PBEsol run on hexagonal TaW2MoS8 (space group P-6m2) (remark: doubtful) finished: density of states within about 0.4 eV of the Fermi level = 0.172 states/eV per atom
BLYP run on rhombohedral CoNi4Si10 (space group R-3m) (remark: doubtful: it includes the strain energy of another functional's geometry) finished: energy of formation = -0.09 eV per atom
Vashishta (force field) run on moganite (silica), -1% uniaxial strain along [001] finished: energy relative to the unstrained cell = 0.230 meV/atom, uniaxial stress, positive in tension = -0.612 GPa
MACE-MPA-0 (machine-learned potential) run on tetragonal PbGe7 (space group I-42m) finished: elastic constant C44 = 37.41 GPa
MEAM (force field) run on orthorhombic MnFeCo2Ni4 (space group Pmm2), +0.5% uniaxial strain along [001] finished: volume = 11.3 Å³ per atom
PBEsol run on NaSbSeTe, sheet, -2.4% uniaxial strain along a shortest lattice vector finished: ionization potential = 4.52 eV
PBEsol run on tetragonal CdAlInTe4 (space group I-4) finished: volume = 32.9 Å³ per atom
PBEsol run on monoclinic Ti3SiO8 (space group C2) finished: energy of formation = -2.97 eV per atom
r2SCAN run on hexagonal Hf5Ga3 (space group P6_3/mcm) finished: volume = 19.4 Å³ per atom [expt.: volume 19.48 Å³/atom (diffraction)]
HSE06@PBE run on AlGa3O6 (space group Pm) finished: calculated band gap = 3.93 eV [expt.: Al0.5Ga1.5O3 (alloy, monoclinic beta, C2/m): band gap 5.15 eV (film, XPS energy loss onset)]
vdW-DF-cx run on cubic tellurium (space group Pm-3m) finished: volume = 32.7 Å³ per atom [expt.: Te (P3121): volume 34.00 Å³/atom (diffraction)]
PBEsol run on monoclinic HfSn2GeO8 (space group Pm) finished: energy of formation = -2.09 eV per atom
PBEsol run on monoclinic GeSi3O8 (space group P2/m), +1% biaxial strain in the (001) plane finished: lattice constant a = 4.290 Å, lattice constant b = 2.761 Å, lattice constant c = 8.438 Å, density = 4.733 g/cm³, mean distance to the nearest neighbour = 1.800 Å, shortest distance from Ge to its first shell of neighbours = 1.851 Å
Stillinger-Weber (force field) run on trigonal CdZn5SeTe5 (space group P3m1), +1.6% biaxial strain in the (11-20) plane finished: volume = 28.7 Å³ per atom
PBEsol run on hexagonal Pd6Ge2Si (space group P-62m), +3.6% biaxial strain in the (0001) plane, other dimensions held finished: density of states within about 0.2 eV of the Fermi level = 0.277 states/eV per atom
PBEsol run on orthorhombic Na2PdAs2 (space group Cmcm) finished: lowest optical phonon at the zone centre (negative if imaginary) = 39.00 cm⁻¹
PBE+D3(BJ) run on orthorhombic calcium hydride, -1.6% biaxial strain in the (010) plane (remark: doubtful: the result may have an error that comes from the set-up or the analysis) finished: mean electron mass = 0.74 electron masses
PBEsol run on rhombohedral ScInO3 (space group R32), at 4 GPa finished: volume = 11.9 Å³ per atom
MACE-MPA-0 (machine-learned potential) run on rhombohedral MgZnO2 (space group R-3m), -1% uniaxial strain along [0001] finished: energy relative to the unstrained cell = 0.807 meV/atom, uniaxial stress, positive in tension = -2.595 GPa
PBE run on MnSbSe2I (space group C2/m), spins ferromagnetic finished: lattice constant a = 13.50 Å, lattice constant b = 4.061 Å, lattice constant c = 10.22 Å, density = 5.476 g/cm³, mean distance to the nearest neighbour = 2.701 Å, β of the conventional cell = 91.88 ° [expt.: MnSbSe2I (C2/m): a = 13.319, b = 4.036, c = 10.105 Å (153 K, X-ray diffraction, on the paper's own axes)]
PET-OMAD-S (machine-learned potential) run on hexagonal Li6PAs (space group P-6m2) finished: energy of formation = -0.71 eV per atom
HSEsol run on CuO, sheet (remark: doubtful: this k-mesh is coarse for a metal) finished: work function = 4.92 eV
SevenNet-0 (machine-learned potential) run on trigonal Mg2SnSe3 (space group P-3m1) finished: energy of formation = -0.92 eV per atom
PBE run on hexagonal CaMnS3 (space group P6_3mc), on the lattice of SrMnS3 finished: largest spin moment on one atom = 2.755 μB
SevenNet-0 (machine-learned potential) run on orthorhombic Cd3Cu4O7 (space group Imm2) (remark: without LO-TO splitting) finished: top optical phonon = 508 cm⁻¹
PBEsol run on monoclinic Ti3Se4 (space group C2/m), +4.5% shear strain between [001] and [010] finished: calculated band gap = 0.00 eV [expt.: unstrained Ti3Se4 (C2/m): band gap 0 eV (metallic, no gap)]
PBE run on monoclinic Ge2STe (space group Cm), +1.2% uniaxial strain along [100] finished: lattice constant b = 4.029 Å, lattice constant c = 6.875 Å, density = 5.062 g/cm³, mean distance to the nearest neighbour = 2.594 Å, shortest distance from Ge to its first shell of neighbours = 2.489 Å, mean transverse strain = -0.186 %
PW91 run on Co2AgCu2 (space group R-3m) finished: calculated band gap = 0.00 eV
PET-MAD-S 1.6 (machine-learned potential) run on Na2InScF6 (space group Fm-3m) finished: volume = 18.0 Å³ per atom
PBE run on tetragonal Zn2SSe (space group P-4m2), +0.8% biaxial strain in the (110) plane finished: volume = 21.9 Å³ per atom
SevenNet-0 (machine-learned potential) run on HfVS4, two-dimensional crystal, +4% biaxial strain in its plane finished: energy relative to the unstrained cell = 19.79 meV/atom, mean in-plane stress, positive in tension = 2.168 N/m
r2SCAN run on zincblende aluminum nitride, +0.8% biaxial strain in the (001) plane (remark: without LO-TO splitting) finished: top optical phonon = 659 cm⁻¹ [expt.: AlN (F-43m): highest zone-centre phonon 646 cm⁻¹ (film, infrared spectroscopic ellipsometry)]